First-principles data

SevenNet-l3i5 (machine-learned potential) gives tetragonal FeRuAl₂ in P4/mmm, no. 123 a volume of 13.0 Å³/atom. PET-OMat-S (machine-learned potential) gives LaZrMn4 in F-43m (1 + 1 superlattice) a Hill-averaged shear modulus G_H of 22.28 GPa, an E_Hill of 61.75 GPa, a frequency of the highest optical mode at Γ in the computed cell of 241.8 cm-1, a Poisson's ratio (Hill) of 0.386, a polycrystalline longitudinal elastic wave velocity v_l of 3.923 km/s and a transverse wave speed c_T in a polycrystalline solid of 1.692 km/s. r2SCAN+D3(BJ)-ATM gives monoclinic ZrNbMo₂SiGe in P2₁, no. 4 (superlattice, 2/2 stacking) a formation energy from the elements of -0.58 eV/atom. HSE06 predicts that hexagonal molybdenum phosphide in P6̄m2, no. 187 (remark: doubtful: it includes the strain energy of another functional's geometry) has a formation energy from the elements of -0.74 eV/atom. PBEsol predicts that tetragonal MgAl₂Se₄ in I4̄, no. 82 has a bulk elastic modulus of 36 GPa. r2SCAN gives tetragonal Pt₄CuAuIn₂ in P4/mmm, no. 123 (superlattice, 1/1 stacking) a formation energy from the elements of -0.39 eV/atom. PET-OMat-S (machine-learned potential) gives orthorhombic Mo₂RhCu₅ in Amm2, no. 38 a formation energy from the elements of 0.25 eV/atom. TM gives tetragonal Ta₂WFe in P4/mmm, no. 123 a net spin moment of 0.18 μB per atom. PBEsol predicts that orthorhombic Th₂CuAgAsPO₂ in Pmm2, no. 25 (superlattice, 1/1 stacking) has a calculated bandgap of 0.00 eV. HSE06 predicts that orthorhombic Ti₂Cu₅Ni₅ in Pmmm, no. 47 (superlattice, 1/1 stacking) has a density of states within about 0.4 eV of the Fermi energy of 0.323 states/eV per atom. As measured, NbPt3 (P21/m) has a volume of 15.35 Å³/atom (diffraction). r2SCAN gives tetragonal NbPt₃ in I4/mmm, no. 139 a volume of 15.6 Å³/atom. PET-OMat-S (machine-learned potential) gives orthorhombic In₂BrCl in Pmmn, no. 59 (superlattice, 4/4 stacking) a formation energy from the elements of -0.87 eV/atom.